{"formula": "orthorhombic KTl2CuO2", "sg": "Pnnm", "xc": "r2SCAN+rVV10", "particle elongation (Gibbs–Wulff construction)": 1.34, "flatness of the minimum-surface-energy crystal shape": 1.35, "fractional area of the dominant set of symmetry-equivalent faces on the Wulff polyhedron [%]": 41, "average surface energy of the equilibrium crystal shape [J m⁻²]": 0.32, "energy of formation of a 5 nm nanocrystal [eV per atom]": -0.786, "ECS sphericity": 0.85}
{"formula": "cubic ordered In0.25Ga0.75As", "sg": "P-43m", "xc": "r2SCAN+rVV10", "total magnetic moment per atom [Bohr magnetons per atom]": 0.00}
{"formula": "hexagonal ErInO3", "case": "(11-20) facet", "xc": "r2SCAN+rVV10", "remark": "4f levels left out", "E_vac − E_CBM (semilocal DFT) [eV]": 3.59, "E_vac − E_VBM (semilocal DFT) [eV]": 6.11}
{"formula": "tetragonal Ag2ZnSnS4", "sg": "I-42m", "xc": "HSE06+D3", "volume per atom [A^3/atom]": 22.2}
{"formula": "InNb3O9", "sg": "P21", "xc": "PBE0", "Eg (PBE0) [eV]": 5.05}
{"formula": "triclinic La6TaO12", "sg": "P-1", "xc": "PBE0", "volume per atom [A^3/atom]": 16.0}
{"formula": "monoclinic Na2ZnPtO4", "sg": "P2/c", "xc": "DFT-HSE06", "calculated bandgap energy [eV]": 3.72}
{"formula": "orthorhombic Mg2Ag3Zn", "sg": "Cmmm", "case": "non-spin-polarized", "xc": "DFT-r2SCAN", "volume per atom [A^3/atom]": 17.1}
{"formula": "tetragonal Tb4CBi2", "sg": "I4/mmm", "xc": "DFT-r2SCAN", "particle elongation (Gibbs–Wulff construction)": 1, "flatness of the minimum-surface-energy crystal shape": 1.682, "fractional area of the dominant set of symmetry-equivalent faces on the Wulff polyhedron [%]": 46, "average surface energy of the equilibrium crystal shape [J m⁻²]": 0.69, "energy of formation of a 5 nm nanocrystal [eV per atom]": -0.657, "ECS sphericity": 0.84}
{"formula": "InAsTe3", "sg": "R3m", "xc": "r2SCAN+rVV10", "calculated bandgap energy [eV]": 0.21}
{"formula": "orthorhombic ScGe2", "sg": "Cmcm", "xc": "DFT-PBEsol", "calculated bandgap energy [eV]": 0.00, "experimental value": "band gap = 0 eV (a metal, no gap)"}
{"formula": "T2-MgAl2C2", "sg": "P-3m1", "xc": "r2SCANh", "heat of formation [eV per atom]": -0.20}